Calculated properties

PdSe2F (space group No. 20), +3% [100] uniaxial strain
functional: MACE-MPA-0 (machine-learned potential)
remark: without LO-TO splitting
highest zone-center phonon: 296 cm-1

MgMnC2O6 (space group No. 148), -1.5% biaxial (10-10) strain at constant perpendicular cell length
functional: PBEsol
remark: without LO-TO splitting
highest zone-center phonon: 1440 cm-1

LiSi2P3 (space group No. 44), [001]–[100] shear strain: +1.5%
functional: SevenNet-l3i5 (machine-learned potential)
remark: without LO-TO splitting
highest zone-center phonon: 489 cm-1

cinnabar-type CdTe (space group No. 152)
functional: PBEsol
remark: without LO-TO splitting
highest zone-center phonon: 168 cm-1
lab value: CdTe (F-43m): highest zone-centre phonon 141 cm⁻¹ (Raman scattering)

1T-HfSe2 (space group No. 164), +1.6% [1-100] uniaxial strain, lateral dimensions fixed
functional: rev-vdW-DF2
remark: without LO-TO splitting
highest zone-center phonon: 219 cm-1

Zr8Pt2AgAu (space group No. 139), ε_biax = -2.4% in the (100) plane
functional: PBEsol
remark: without LO-TO splitting
highest zone-center phonon: 237 cm-1

Rb2CaCl2I2 (space group I4/mmm), at 3 GPa
functional: PBEsol
remark: without LO-TO splitting
highest zone-center phonon: 355 cm-1

Au2CdSiTe4 (space group No. 121)
functional: r2SCAN
remark: without LO-TO splitting
highest zone-center phonon: 330 cm-1

Zn2Be3Te5 (space group No. 119)
functional: PBEsol
remark: without LO-TO splitting
highest zone-center phonon: 501 cm-1

SrCaAu2Ga2 (space group P-3m1), -0.75% uniaxial strain along [1-100]
functional: PBEsol
remark: without LO-TO splitting
highest zone-center phonon: 211 cm-1

TiSSe (space group P63mc), on the lattice of SnSSe
functional: HSE06+D3(BJ)
remark: without LO-TO splitting
highest zone-center phonon: 328 cm-1

Mg5ZnO6 (space group No. 155), ε_biax = -0.5% in the (0001) plane
functional: PBEsol
remark: without LO-TO splitting
highest zone-center phonon: 552 cm-1

ordered Ge0.75Sn0.25 (space group No. 187)
functional: r2SCAN
remark: without LO-TO splitting
highest zone-center phonon: 276 cm-1

RaCd2As2 (space group P-3m1)
functional: HISS
remark: without LO-TO splitting
highest zone-center phonon: 169 cm-1

NaGeCl3 (space group No. 161), ε_biax = +2.25% in the (0001) plane
functional: PBEsol
remark: without LO-TO splitting
highest zone-center phonon: 292 cm-1

AgLa2Y (space group No. 119), fixed MgLa2Y cell
functional: PBEsol
remark: without LO-TO splitting
highest zone-center phonon: 111 cm-1

LuScTa2O8 (space group I-4m2)
functional: PBEsol
remark: without LO-TO splitting
highest zone-center phonon: 948 cm-1

NaLuPo2 (space group No. 166)
functional: PET-MAD-S 1.6 (machine-learned potential)
remark: without LO-TO splitting
highest zone-center phonon: 132 cm-1

ordered Hg0.5Mg0.5Se (space group No. 26), ε_biax = +3.6% in the (001) plane
functional: HSE06
remark: without LO-TO splitting
highest zone-center phonon: 260 cm-1

IrNiCuAl (space group No. 216)
functional: r2SCAN
remark: without LO-TO splitting
highest zone-center phonon: 325 cm-1

AuNi2In (space group No. 119)
functional: BEEF-vdW
remark: without LO-TO splitting
highest zone-center phonon: 185 cm-1

LuH2O2Cl (space group P21/m)
functional: r2SCAN
remark: without LO-TO splitting
highest zone-center phonon: 3707 cm-1

TaW5 (space group No. 65)
functional: HISS
remark: without LO-TO splitting
highest zone-center phonon: 239 cm-1

TiTa2Cr (space group P4/mmm)
functional: MACE-MPA-0 (machine-learned potential)
remark: without LO-TO splitting
highest zone-center phonon: 217 cm-1